DFT results

HfTe in P4/nmm was studied in r²SCAN+rVV10, where its volume equals 24.7 Å³ per atom. HfAg₃ in P4/nmm was studied in r²SCAN+D4, where its volume equals 18.4 Å³ per atom. Y2Ge in P-62m was studied in r²SCAN+rVV10, where its volume equals 25.6 Å³ per atom. Ba2Sn3O8 in C2/m was studied in r²SCAN+rVV10, where its volume equals 16.0 Å³ per atom. Sc₂GeAs in Cmcm was studied in r²SCAN+rVV10, where its volume equals 19.7 Å³ per atom. CdGe₂As₂ in R3̄m was studied in r²SCAN+rVV10, where its volume equals 20.7 Å³ per atom. Within r2SCAN, L10 MnRh in P4/mmm is found to have a volume of 14.0 Å³ per atom. In experiments on it, the volume is 13.75 Å³/atom (diffraction). Within r²SCAN+rVV10, Ca₃(AsO₄)₂ in P2₁/c is found to have a volume of 14.5 Å³ per atom. La₇Co₂In₃ in Cmmm was studied in r²SCAN+rVV10, where its volume equals 29.4 Å³ per atom. Within HSEsol, Ba3Mo2O7 in I4/mmm is found to have a volume of 14.3 Å³ per atom. La₂ZnMnO₆ in R3̄ was studied in r2SCAN, where its volume equals 11.8 Å³ per atom. Within LDA, Ca₃NiSn₃ in C2/m is found to have a volume of 24.4 Å³ per atom. BiInTe in Pnma was studied in HSE06, where its volume equals 36.0 Å³ per atom. Sc₆Ni₂Si in Immm was studied in r2SCAN, where its volume equals 19.3 Å³ per atom. Zr₅O₂N₅ in C2/m was studied in r2SCAN, where its volume equals 12.0 Å³ per atom. Within r2SCAN, K₃BP₂ in C2/c is found to have a volume of 29.0 Å³ per atom. In the lab, it shows a volume of 29.20 Å³/atom (diffraction).